Calculated properties

PBE+U predicts that LiNiRhF6 [P42nm] has a net magnetic moment μ of 0.22 μ_B/atom.

LAK gives Mn3SSe2 [C2/m] (under biaxial strain of +3% in the (010) plane) a net magnetic moment μ of 0.00 μ_B/atom.

DFT-PBEsol predicts that CaCu5-type LaNi5 [P6/mmm] (under biaxial strain of +1.6% in the (0001) plane, other dimensions fixed) has a net magnetic moment μ of 0.24 μ_B/atom.

DFT-PBE predicts that MnB2 [P6/mmm] (+6.75% [11-20]/[0001] shear strain) (remark: not the ground state) has a net magnetic moment μ of 0.60 μ_B/atom. In the lab, unstrained MnB2 (AlB2 type, P6/mmm) shows a saturation moment per atom of 0.0833 μB (bulk magnetic measurements).

DFT-PBE gives LaGdV2O6 [P4/mmm] (remark: not the ground state; doubtful) a net magnetic moment μ of 0.89 μ_B/atom.

DFT (r2SCAN) predicts that NbWCo4 [F-43m] has a net magnetic moment μ of 1.12 μ_B/atom.

DFT (r2SCAN) gives MnPtSb [F-43m] a net magnetic moment μ of 1.38 μ_B/atom. When MnPtSb (F-43m) is measured, the saturation moment per atom is 1.3 μB (C1b, approximate value).

DFT (LDA) gives CrTiMoN3 [P3m1] (on the lattice of CrTiZrN3) a net magnetic moment μ of 0.44 μ_B/atom.

DFT-PBEsol predicts that CoCu3 [Pmmm] has a net magnetic moment μ of 0.37 μ_B/atom.

DFT-PBEsol predicts that Sc2TiBiO6 [R3] (under biaxial strain of +0.8% in the (11-20) plane) has a net magnetic moment μ of 0.10 μ_B/atom.

PBE0 gives spinel ZnCr2S4 (uniaxial strain ∥ [001]: -1%) a net magnetic moment μ of 0.86 μ_B/atom. Experiment gives unstrained ZnCr2S4 (Fd-3m) a saturation moment per atom of 0.8571 μB (single crystal, in a saturating field, 1.5 K, pulsed-field magnetisation).

WC gives FeCo2NiB2 [Fmm2] (-3% biaxial strain in the (100) plane, other dimensions held) a net magnetic moment μ of 0.60 μ_B/atom.

PBE+U predicts that Cs3FeZn2F9 [P63/mmc] has a net magnetic moment μ of 0.27 μ_B/atom.

DFT-PBE predicts that Fe2PtPd3Ni2 [Amm2] has a net magnetic moment μ of 1.13 μ_B/atom.

DFT (LDA) predicts that CaMnPb2 [I-4m2] has a net magnetic moment μ of 0.00 μ_B/atom.

DFT (LDA) gives SrCaRuTaO6 [F-43m] a net magnetic moment μ of 0.04 μ_B/atom.

DFT (r2SCAN) predicts that CoFe [Pm-3m] has a net magnetic moment μ of 2.41 μ_B/atom. In the lab, CoFe (Pm-3m) shows a saturation moment per atom of 2.5 μB (ordered CsCl type, 298 K, atomically ordered, approximate value).

DFT (r2SCAN) gives LiCuV3O7 [P21/m] a net magnetic moment μ of 0.25 μ_B/atom.

DFT-PBE predicts that MnGaGe [P4/nmm] (remark: doubtful) has a net magnetic moment μ of 0.62 μ_B/atom. When MnGaGe (P4/nmm) is measured, the net moment is 0.553 μB/atom (at 4.2 K, from the saturation magnetisation).

DFT (r2SCAN) predicts that Na2Mn2B2O7 [Cc] has a net magnetic moment μ of 0.61 μ_B/atom.

DFT-PBEsol predicts that Pb2MnS3 [C2/m] (+1.6% biaxial strain in the (100) plane, other dimensions held) has a net magnetic moment μ of 0.00 μ_B/atom.

PBE+U gives Sr3Mn2MoO9 [P63/mmc] a net magnetic moment μ of 0.53 μ_B/atom.

DFT (r2SCAN) predicts that AlBiFe2O6 [R3] (in the unit cell of TiBiFe2O6) has a net magnetic moment μ of 0.00 μ_B/atom.

DFT (r2SCAN) gives Sr5ScMn2O10 [I4/mmm] a net magnetic moment μ of 0.39 μ_B/atom.

DFT-PBEsol predicts that HfVSe4 [Pc] (under biaxial strain of -0.75% in the (001) plane) has a net magnetic moment μ of 0.17 μ_B/atom.

DFT (LDA) gives MnAl [Pm-3m] a net magnetic moment μ of 0.89 μ_B/atom.

DFT-PBE predicts that CoPb2TeO6 [Fm-3m] (+3% biaxial strain in the (001) plane) (remark: not the ground state) has a net magnetic moment μ of 0.30 μ_B/atom.

r²SCAN+rVV10 gives Sr2ZrRuO6 [P4/mmm] (at 8 GPa) (remark: doubtful) a net magnetic moment μ of 0.20 μ_B/atom.

DFT (LDA) predicts that VTa2NbO8 [Pmmm] has a net magnetic moment μ of 0.19 μ_B/atom.

DFT (r2SCAN) gives NaV6O15F [Amm2] a net magnetic moment μ of 0.00 μ_B/atom.

DFT (r2SCAN) gives Rb2LiCr3F12 [R-3m] a net magnetic moment μ of 0.50 μ_B/atom.

DFT (LDA) predicts that Co4InTl [P-6m2] (at 6 GPa) has a net magnetic moment μ of 0.59 μ_B/atom.